Calculated properties

WMoTe4 [P-3m1] (-1.5% biaxial strain in the (0001) plane) was studied in rev-vdW-DF2, where its V/N equals 25 Å3/atom.
InGa2Bi3 [P3m1] (biaxial ε∥ = +2.25%, (10-10) plane) was studied in PBE, where its V/N equals 37 Å3/atom.
Within PET-OMat-S+D3(BJ) (machine-learned potential), CsLiCoF4 [P4/mmm] is found to have a V/N of 17 Å3/atom.
In experiments on unstrained SrTiO3 (Pm-3m), the volume is 11.91 Å³/atom (diffraction). cubic SrTiO3 (biaxial ε∥ = -1.5%, (111) plane) was studied in r2SCAN, where its V/N equals 12 Å3/atom.
Within vdW-DF-cx, W4S5Te3 [Pm] is found to have a V/N of 21 Å3/atom.
Within PBEsol, K3W4O12 [Im-3m] (under 8 GPa pressure) is found to have a V/N of 12 Å3/atom.
Within rigid-ion Morse (force field), Ba3Ti2SnO9 [Amm2] (uniaxially strained by +1.6% along [001]) (remark: doubtful) is found to have a V/N of 13 Å3/atom.
Within PBE+U, Cr3Ni9O16 [P-4m2] is found to have a V/N of 10 Å3/atom.
Within MACE-MPA-0 (machine-learned potential), TaNbO5 [Pm] (-1.5% uniaxial strain along [100]) is found to have a V/N of 14 Å3/atom.
WSe3 [P4/ncc] was studied in GFN1-xTB (tight binding) (remark: doubtful: it relaxed to a cell whose proportions differ from the given one's by over 8%), where its V/N equals 26 Å3/atom.
Nb2S5 [C2] was studied in MACE-MPA-0 (machine-learned potential), where its V/N equals 27 Å3/atom.
Within r2SCAN, BaSrTi2O6 [Amm2] (biaxial ε∥ = +2.4%, (001) plane) is found to have a V/N of 13 Å3/atom.
Sn2SSe [P4/mmm] was studied in r2SCAN, where its V/N equals 26 Å3/atom.
Na2MgSe2 [Ibam] was studied in LDA, where its V/N equals 24 Å3/atom.
Within PW91, Al2PAs [Pmm2] is found to have a V/N of 22 Å3/atom.
Within PET-OMAD-S (machine-learned potential), Sr2TiZrO6 [P4/mmm] (at 3 GPa) is found to have a V/N of 13 Å3/atom.